[BEEF-vdW] Ag4SSe [P4mm, No. 99], Zn(Ag), 1 in 16: computed width of the largest electronic gap close to EF = 1.206 eV, computed occupied-unoccupied gap = 0.000 eV
[SCAN+rVV10] ZrIrAs [P-62m], (10-10) surface, 22.7 Å film: WF = 3.73 eV
[PET-MAD-S 1.6 (machine-learned potential)] In8P4As3Sb [P3m1, No. 156], neutral V(In) (site 1 of 8), 48-atom cell, from the pure elements: defect formation enthalpy ΔHf = 4.39 eV
[DFT-PBEsol] Mn2IrRh2PtAl2 [P-4m2, No. 115]: unit cell dimension a = 4.246 Å, c-axis length = 6.018 Å, calculated density = 11.59 g/cc, average distance from each atom to its closest neighbor = 2.591 Å, average distance d_avg from Al to the 14 nearest atoms = 2.775 Å
[DFT-PBEsol] Sc4PtAu2Zn [R-3m], Ga substituting for Pt, 1 in 4: DOS within ~0.4 eV of EF = 0.768 states/eV per atom
[DFT-PBEsol] PBr5 [Pbcm, No. 57]: computed minimum vertical band gap = 1.882 eV
[DFT-PBEsol] SrAuCuSi2 [I-4m2, No. 119], (100) surface, 4.2 Å film: computed band gap Eg = 0.00 eV
[hybrid DFT (HSE06)] IrO2 [P42/mnm], Se substituting for Ir, 6.25% Se: DOS within ~0.4 eV of EF = 0.369 states/eV per atom
[OFR2] CaMg3Zn [P21/m, No. 11], (010) surface, 8.5 Å film (remark: doubtful: it includes the strain energy of another functional's geometry): E_surf = 0.77 J/m2
[DFT-PBEsol] Ni3B [Cmcm, No. 63]: compression modulus = 246 GPa
[r2SCAN50] wurtzite GaAs [P63mc, No. 186], Rh(Ga), 1 in 24: computed width of the largest electronic gap close to EF = 2.705 eV, computed occupied-unoccupied gap = 2.705 eV; vs experiment: undoped GaAs (zincblende, F-43m): band gap 1.42 eV (300 K, spectroscopic ellipsometry)
[hybrid DFT (HSE06)] AgCu5Zn4 [P4/mmm, No. 123], Li(Ag), 1 in 4 (remark: doubtful: it relaxed to a cell whose proportions differ from the given one's by over 8%): DOS within ~0.4 eV of EF = 0.201 states/eV per atom
[DFT (r2SCAN)] YNi2Zn4 [I4/mmm, No. 139]: DOS within ~0.2 eV of EF = 0.460 states/eV per atom
[hybrid DFT (HSE06)] In3PAs2 [P3m1, No. 156], neutral V(In) (site 6 of 6), 48-atom cell (remark: doubtful): total magnetization of the cell = 0.999 μ_B
[hybrid DFT (HSE06)] YZnAsO [R-3m, No. 166], neutral V(Y), 32-atom cell (remark: doubtful): total magnetization of the cell = 0.500 μ_B, maximum local spin moment = 0.102 μ_B
[DFT (LDA)] Co2Ni2GeSi3 [Fmm2, No. 42], (110) surface, 11.0 Å film: DOS within ~0.2 eV of EF = 0.587 states/eV per atom, maximum local spin moment = 0.000 μ_B
[BEEF-vdW] Mn2Pd9Ag [P4/mmm, No. 123], neutral V(Mn), 48-atom cell, from the pure elements (remark: doubtful: it includes the strain energy of another functional's geometry): defect formation enthalpy ΔHf = 1.99 eV
[hybrid DFT (HSE06)] La3GaO [R-3m, No. 166], N(O), 1 in 7: DOS within ~0.4 eV of EF = 0.469 states/eV per atom
[DFT (r2SCAN)] Hf3NbAl2C2 [P3m1], (11-20) surface, 4.8 Å film: average distance from each atom to its closest neighbor = 2.292 Å, geometric slab thickness excluding atomic radii = 3.233 Å, separation of the closest pair of atoms = 2.052 Å
[DFT-PBEsol] Mg2MnNi3 [P63/mmc, No. 194], (10-10) surface, 8.4 Å film: net magnetization = 0.66 μB/atom
[r2SCAN+SOC] Tl2Pt2O7 [Fd-3m, No. 227], Ge(Tl), 1 in 8 (remark: doubtful: it includes the strain energy of another functional's geometry): ΔE_sub = -0.34 eV
[PET-MAD-S 1.6+D3(BJ) (machine-learned potential)] BeZnSe2 [Pmc21, No. 26]: Voigt–Reuss–Hill shear modulus = 40.01 GPa, E_VRH = 101.0 GPa, VRH Poisson's ratio = 0.262, speed of sound (longitudinal, polycrystalline) = 5.006 km s⁻¹, shear sound speed (polycrystalline) = 2.844 km s⁻¹, Debye temperature from elastic wave velocities = 349.7 K
[DFT (r2SCAN)] Heusler MnCo2Si [Fm-3m, No. 225], Zr(Co), 1 in 16: total magnetization of the cell = 41 μ_B, maximum local spin moment = 3.284 μ_B
[DFT-PBEsol] CaNi4Si2 [I4/mcm, No. 140], (101) surface, 10.1 Å film (remark: doubtful: the cells may differ in a second way, such as a distortion that only some of them made, so their differences needn't come from the stated change): E_surf = 1.84 J/m2